Simulation summary

Formula, Symmetry, System, Method, Remark, ω_max(Γ) [cm^-1], experiment
chalcopyrite copper aluminum diselenide, -, +0.75% [110] uniaxial strain, r²SCAN, without LO-TO splitting, 365, -
L12 MnNi3, Pm-3m, -0.8% biaxial strain in the (001) plane, r²SCAN, without LO-TO splitting, 305, -
ordered Ge₀.₅Si₀.₅C, "P4̄m2, tetragonal", biaxially strained by +1.2% in the (001) plane, r²SCAN, without LO-TO splitting, 775, -
BaIr₂Sb₂, "I4/mmm, tetragonal", -, PET-OMat-S (machine-learned potential), without LO-TO splitting, 198, -
K₂TlAsCl₆, "R3, rhombohedral", biaxially strained by +1.6% in the (112̄0) plane, MACE-MPA-0 (machine-learned potential), without LO-TO splitting, 251, -
monoclinic AgCNS, -, at 4 gigapascals, GGA-PBEsol, without LO-TO splitting, 2156, "AgCNS (C2/c) at ambient pressure: highest zone-centre phonon = 2150 cm⁻¹ (powder, Raman)"
RbY2InS4, P-6m2, -, BEEF-vdW, without LO-TO splitting, 300, -
Y₃PdAg₂, "P3̄m1, trigonal", lattice parameters set to Y₃PdZn₂ values, PET-OMAD-S (machine-learned potential), without LO-TO splitting, 166, -
Ag₂ZnGeS₃Te, "Cm, monoclinic", -, r²SCAN, without LO-TO splitting, 364, -
V2MoSi, Ama2, -, PET-MAD-S 1.6 (machine-learned potential), without LO-TO splitting, 377, -
SrN₆, "Fddd, orthorhombic", at 5 gigapascals, AM05, without LO-TO splitting, 2182, -
VTaSi, P4/nmm, -, GGA-PBEsol, without LO-TO splitting, 410, -
2H-copper aluminum oxide, -, -, HSE, without LO-TO splitting, 870, "CuAlO2 (delafossite, R-3m): highest zone-centre phonon = 767 cm⁻¹ (powder, Raman spectroscopy)"
MgScNi, "Cmcm, orthorhombic", -, GGA-PBEsol, without LO-TO splitting, 389, -
MgCdZn₃S₅, "R3m, rhombohedral", -, GGA-PBEsol, without LO-TO splitting, 392, -
NaIn3P2Te2, P-4m2, -, GGA-PBEsol, without LO-TO splitting, 305, -
monoclinic HfO2, P21/c, -1% biaxial strain in the (010) plane, GGA-PBEsol, without LO-TO splitting, 767, "unstrained HfO2 (monoclinic, P21/c): highest zone-centre phonon = 774 cm⁻¹ (highest Raman-active mode, Raman spectroscopy)"
Li₂CdSnS₄, "I4̄2m, tetragonal", -, GGA-PBEsol, without LO-TO splitting, 383, -
CsBi2F7, Cmmm, at 7.5 GPa, GGA-PBEsol, without LO-TO splitting, 515, -
Ca₃Se₂Te, "P3̄m1, trigonal", -, GGA-PBEsol, without LO-TO splitting, 245, -
InAl5Sb6, P3m1, -, GGA-PBEsol, without LO-TO splitting, 323, -
Cd₃SSe₂, "P31m, trigonal", -, r²SCAN, without LO-TO splitting, 269, -
K₄HClBr₂, "P2/m, monoclinic", -, GGA-PBEsol, without LO-TO splitting, 469, -
In₂Ga₃BP₆, "Pmm2, orthorhombic", -, GFN1-xTB (tight binding), without LO-TO splitting, 566, -